Computed values

crystal, symmetry, case, functional, remark, result, measured
rhombohedral Al3Ga4N7, "R3m, no. 160", at the lattice parameters of Sc4Al3N7, r2SCAN, without LO-TO splitting, ω_max(Γ) 701 1/cm, -
cubic CCu2, "Fm-3m, no. 225", -, PET-OMat-S (machine-learned potential), -, V/N 10.2 Å³/atom, -
tetragonal GeSn4, "I4/m, no. 87", -, PBEsol, -, V/N 24.4 Å³/atom, -
tetragonal AuIn3P2Te2, "P-4m2, no. 115", -, LDA, -, C44 29.13 GPa; Poisson's ratio from the Hill-averaged bulk and shear moduli 0.345; longitudinal sound speed in the polycrystalline material 3.784 km/s; transverse elastic wave velocity in the polycrystal 1.839 km/s; elastic Debye temperature θD 202.2 K, -
orthorhombic O2Ti, "Pna21, no. 33", -1% strain applied along the [010] axis, PBEsol, -, V/N 24.1 Å³/atom, unstrained O2Ti (P42/mnm): volume = 10.41 Å³/atom (diffraction)
tetragonal BiF5Na2O, "I4mm, no. 107", -, r2SCAN, doubtful, directionally averaged hole effective mass (harmonic mean) 5.392 m_e, -
hexagonal Mg3O4Zn, "P-6m2, no. 187", -0.75% biaxial strain parallel to (0001), r2SCAN, -, a 3.450 Å; lattice parameter c 8.489 Å; calculated density 3.838 g cm⁻³; mean distance to the closest neighbouring atom 1.992 Å; minimum distance from Mg to its nearest neighbors 1.992 Å; longest Mg bond length in the first coordination shell 2.127 Å, -
orthorhombic C5GeSi4, "Imm2, no. 44", -, DD-r2SCANH, -, computed lowest direct bandgap 2.548 eV, -
tetragonal Mg2O5Zn3, "I4/mmm, no. 139", +1% biaxial strain parallel to (001), TASK, -, computed lowest direct bandgap 4.470 eV, "Zn0.6Mg0.4O (alloy, wurtzite, P63mc): optical gap = 4.35 eV (film, 298 K, direct-gap plot, excitonic edge, barrier layer, optical transmittance)"
triclinic AlBaGaSe6Si, "P1, no. 1", -, PBEsol, -, εs 14.1, -
InAl2NAs2, Imm2, -, r2SCAN, -, softest optical mode frequency at q = 0 (negative if unstable) 102.8 1/cm, -
γ-NOTa, -, -2.4% biaxial strain parallel to (001), HSE06+BSE, -, binding energy of the lowest Q = 0 exciton 0.288 eV; optical gap (lowest bright exciton) 3.385 eV; RI at 589 nm (incl. excitons) 2.719, -